Calculated properties

Task: estimate the MACE-MPA-0 (machine-learned potential) result for Y4SbO4Cl (space group P2/m, No. 10).
Answer: lowest optical phonon frequency at Γ (imaginary shown as negative) -62.47 cm-1

Task: estimate the PET-OMat-S+D3(BJ) (machine-learned potential) result for alpha-Bi2Se3.
Answer: Hill-averaged shear modulus G_H 19.47 GPa, Young's modulus E in the Hill approximation 49.99 GPa, stiffness matrix element C11 77.44 GPa, stiffness matrix element C12 24.49 GPa, stiffness matrix element C13 25.61 GPa and stiffness matrix element C33 48.51 GPa
When Bi2Se3 (R-3m) is measured, the Young's modulus is 110.2 GPa (Se-deficient, Bi-rich, c-axis-oriented film on InP(111), nanoindentation).

Q: What does DFT-PBEsol give for Ga2CuIn (space group P4/mmm, No. 123)?
A: The formation energy is 0.12 eV/atom.

Task: estimate the PET-OMat-S (machine-learned potential) result for PbPd2O3 (space group Cmmm, No. 65).
Answer: V/N 15.1 Å3/atom

Q: What does DFT-PBEsol give for Cs4PdNiSb4 (space group C2/m, No. 12) (lattice parameters set to Cs4PdNiAs4 values)?
A: The mean nearest-neighbor separation is 2.903 angstrom and the average nearest-neighbor distance at the 3-coordinate Sb site is 2.634 angstrom.

Task: estimate the MACE-MPA-0 (machine-learned potential) result for WC-type NbN (uniaxial strain ε = +1% along [0001]) (remark: without LO-TO splitting).
Answer: highest-frequency Γ mode without LO–TO splitting 539 cm-1

Q: What does DFT-PBEsol give for GaBi (space group F-43m, No. 216) (lattice parameters set to GaSb values)?
A: The Hill-averaged shear modulus G_H is 21.89 GPa, the Young's modulus E in the Hill approximation is 59.17 GPa, the stiffness matrix element C11 is 85.40 GPa, the stiffness matrix element C12 is 57.18 GPa, the stiffness matrix element C44 is 29.37 GPa and the ν (Hill average) is 0.352.

Q: What does non-SCC DFTB (tight binding) give for high quartz (SiO2)?
A: The V/N is 13.0 Å3/atom.
In the lab, SiO2 (P6222) shows a volume of 13.23 Å³/atom (diffraction).

Q: What does DFT-PBE give for CaRuO2S (space group P4/mmm, No. 123) (lattice parameters set to SrRuO2S values)?
A: The mean nearest-neighbor separation is 2.249 angstrom and the average nearest-neighbor distance at the 4-coordinate Ca site is 2.808 angstrom.

Task: estimate the DFT-r2SCAN result for InAsO4 (space group P3121, No. 152).
Answer: V/N 14.9 Å3/atom

Q: What does DFT-PBE give for an atomically thin sheet of CuTe (both in-plane lattice constants changed by +1.5%)?
A: The density of electronic states g(E) within roughly 0.2 eV on either side of the Fermi level is 0.340 states/eV per atom.

Q: What does DFT-PBE give for Pt5NiGe2Si (space group Pm, No. 6)?
A: The density of electronic states g(E) within roughly 0.2 eV on either side of the Fermi level is 0.256 states/eV per atom.

Task: estimate the DFT-r2SCAN result for AgHgAsS3 (space group Cc) (+1.6% biaxial strain in the (010) plane).
Answer: theoretical band gap E_g 1.53 eV
Experimentally, unstrained AgHgAsS3 (Cc) has an optical gap of 1.9 eV (at an unstated temperature).

Task: estimate the DFT-HSE06 result for hexagonal BaTiO3 (space group P63/mmc).
Answer: theoretical band gap E_g 3.29 eV
As measured, BaTiO3 (tetragonal perovskite) has a band gap of 3.2 eV (approximate value).

Task: estimate the DFT-PBEsol result for Ga-I (remark: without LO-TO splitting).
Answer: highest-frequency Γ mode without LO–TO splitting 240 cm-1
As measured, it has a highest zone-centre phonon of 246 cm⁻¹ (Raman scattering).

Task: estimate the PBE+D3(BJ) result for MgSnO2 (space group P4mm, No. 99).
Answer: mass per unit volume 4.251 g/cc, mean nearest-neighbor separation 2.055 angstrom, cell length a 3.865 angstrom and average nearest-neighbor distance at the 4-coordinate Mg site 2.001 angstrom

Q: What does PET-OMat-S (machine-learned potential) give for FeCo2Si6 (space group P-3m1, No. 164) (uniaxial strain ε = -2% along [0001])?
A: The strain energy is 3.678 meV atom⁻¹ and the uniaxial stress (tension positive) is -4.685 GPa.

Q: What does DFT (LDA) give for Ni (space group Fm-3m)?
A: The net magnetization is 0.60 Bohr magnetons per atom.
When it is measured, the saturation moment per atom is 0.606 μB (fcc, 0 K).

Q: What does DFT (LDA) give for Zr2As3PS12 (space group Pm, No. 6) (+1.5% [001]/[010] shear strain)?
A: The theoretical lowest direct band-gap energy E_dir is 0.977 eV.

Task: estimate the DFT-PBE result for MgZnSSe (space group Pmm2) (+2% uniaxial strain along [001]).
Answer: ε(0) 8.6

Q: What does DFT-PBEsol give for WN (space group P63/mmc, No. 194)?
A: The V/N is 9.9 Å3/atom.
Measurements on WN (P-6m2) find a volume of 10.23 Å³/atom (diffraction).

Task: estimate the PBE0 result for InAl2Sb3 (space group P3m1, No. 156).
Answer: theoretical lowest direct band-gap energy E_dir 1.752 eV

Task: estimate the PBE+D4 result for MgZnF4 (space group Cmmm, No. 65) (biaxially strained by -1.5% in the (001) plane).
Answer: strain energy 2.544 meV atom⁻¹ and average in-plane stress (σ_xx + σ_yy)/2 (tensile > 0) -2.357 GPa

Q: What does DFT-r2SCAN give for NaBiSeTe (space group R3m) (remark: doubtful: it includes the strain energy of another functional's geometry)?
A: The formation energy is -0.74 eV/atom.